DFT-PBEsol run on ScGaAlN₃ [Imm2] finished: static dielectric constant = 50.5
DFT-PBEsol run on aluminum arsenide finished: static dielectric constant = 11.5 [measured: static permittivity = 10.1 (zincblende, 298 K)]
DFT-PBEsol run on Rb2InBiIBr5 [P1], on the lattice of K2InBiIBr5 (remark: doubtful) finished: static dielectric constant = 16.0
DFT-PBEsol run on ZrAuGa [F4̄3m] (remark: doubtful) finished: static dielectric constant = 24.8
DFT-r2SCAN run on Li₂MgHgF₆ [R3], +3% uniaxial deformation along [0001] finished: static dielectric constant = 9.0
DFT-PBEsol run on Ba₄Hf₃SnO₁₂ [P4/mmm] (remark: doubtful: two programs disagree under PBEsol) finished: static dielectric constant = 37.8
DFT-PBEsol run on Bi₄O₇ [P1̄], (001) biaxial strain, ε∥ = +2%, ε⊥ = 0 (remark: doubtful) finished: static dielectric constant = 43.5
DFT-PBEsol run on LuScCu2O2Se2 [P4mm] (remark: doubtful) finished: static dielectric constant = 27.1
DFT-PBEsol run on Sr2CaSnTe4 [P2/m] finished: static dielectric constant = 19.2
DFT-PBEsol run on La₂Br₄ICl [Amm2] finished: static dielectric constant = 8.7
DFT-PBEsol run on GaAl₅N₅Sb [R3] (remark: doubtful) finished: static dielectric constant = 14.4
DFT-PBEsol run on Sc₃BiAs₄O₁₆ [P2] finished: static dielectric constant = 24.0
DFT-PBEsol run on GaSiO₃ [P3̄1m] finished: static dielectric constant = 8.1
DFT-r2SCAN run on Be2C3 [Pnnm] finished: static dielectric constant = 13.0
DFT-PBEsol run on Cs₂CaCd₂Se₄ [C2/m], (010) in-plane biaxial strain of -1% finished: static dielectric constant = 11.1
DFT-PBEsol run on wurtz-stannite copper zinc silicon sulfide, +0.75% uniaxial deformation along [001] finished: static dielectric constant = 9.7
DFT-PBEsol run on CaAl₂B₂O₇ [R32] finished: static dielectric constant = 5.4
DFT-PBEsol run on SrIn2O4 [Pnma] finished: static dielectric constant = 14.6 [measured: static permittivity = 12.3 (polycrystal, 96.5% dense, microwave dielectric measurement)]
DFT-PBEsol run on Cs2Ba2AsSb [P4mm], at 2 GPa (remark: doubtful) finished: static dielectric constant = 14.4
DFT-r2SCAN run on YScAu₂O₆ [P2/m] (remark: doubtful) finished: static dielectric constant = 20.1
DFT-PBEsol run on Cd₂MgZnS₂Se₂ [Pm] (remark: doubtful) finished: static dielectric constant = 9.3
DFT-r2SCAN run on GaAl₄P₂As₃ [I4̄m2], +1.5% strain along [110], no Poisson relaxation finished: static dielectric constant = 10.5
DFT-PBEsol run on Ba₂Mg₂SeS₃ [Pmm2], -1% uniaxial deformation along [001] finished: static dielectric constant = 14.2
DFT-PBEsol run on BeZn₃S₃Se [R3m] finished: static dielectric constant = 9.0